Computed values

1. Hf2RuNb2N5 in #160: DFT (PBEsol) volume 10.6 Å^3/atom
2. TiVGe2Si2 in C2: DFT (r2SCAN) volume 14.2 Å^3/atom
3. bcc Ti: DFT (r2SCAN) average DOS within approximately ±0.2 eV of the Fermi level 2.223 states/eV per atom, mean Fermi speed 3.027 10⁵ m/s
4. HfSn3O8 in C222, -0.75% biaxial strain in the (001) plane: mBJ theoretical smallest direct gap 4.483 eV
5. CaPd2Ge2 in #139, +1.5% (001) biaxial strain: DFT (PBEsol) volume 18.6 Å^3/atom
6. Cu2CdGeO4 in #107: DFT (PBEsol) average DOS within approximately ±0.2 eV of the Fermi level 0.374 states/eV per atom
7. CoCl2, two-dimensional crystal, +0.5% in-plane uniaxial strain perpendicular to the shortest lattice vector: MACE-MPA-0 (machine-learned potential) total energy per atom referenced to zero strain 0.108 meV per atom, in-plane uniaxial stress (+ tensile, − compressive) 0.188 N/m
8. Si5C in I-4m2, -1% uniaxial strain along [001]: DFT (PBEsol) volume 16.3 Å^3/atom
9. Fe3Pt4Ni5 in #47: DFT (PBEsol) unit cell dimension a 3.629 Å, b-axis lattice constant 3.695 Å, lattice parameter c 11.05 Å, mass per unit volume 13.91 g/cm3, mean distance to the closest neighbouring atom 2.554 Å, shortest Pt–neighbor distance in the first coordination shell 2.544 Å
10. CdCl2-type NiCl2, -1.5% (0001) biaxial strain: PBE+D3(BJ) (remark: without LO-TO splitting) highest Γ-point phonon frequency 265 cm^-1
11. In4PAs2Sb in Pmm2: DFT (PBE) volume 30.4 Å^3/atom
12. InTeI, sheet, +1.5% uniaxial strain along a shortest lattice vector: DFT (PBE) conduction band minimum below the vacuum level 4.29 eV
13. NaAl2P in #180: PET-OMat-S (machine-learned potential) (remark: doubtful: it relaxed to a cell whose proportions differ from the given one's by over 8%) volume 21.3 Å^3/atom
14. rock-salt MgO, +3% axial strain in the [111] direction: DFT (PBEsol) wavenumber of the lowest-lying optical phonon at the Brillouin zone centre (negative if imaginary) 371.1 cm^-1, average electronic part of the relative permittivity 3.197, n∞ (orientational average) 1.788, optical anisotropy Δn (ne − no) 0.016; vs expt.: unstrained MgO (Fm-3m): refractive index 1.74 (mean index); unstrained MgO (rocksalt, Fm-3m): electronic permittivity 2.95 (single crystal, 295 K, infrared reflectance)
15. monoclinic HfO2 in P21/c: PET-OMAD-S (machine-learned potential) volume 11.3 Å^3/atom; vs expt.: volume 11.53 Å³/atom (diffraction)
16. Cu3CTe in #38, in the Cu3CSe lattice: WC average DOS within approximately ±0.2 eV of the Fermi level 0.483 states/eV per atom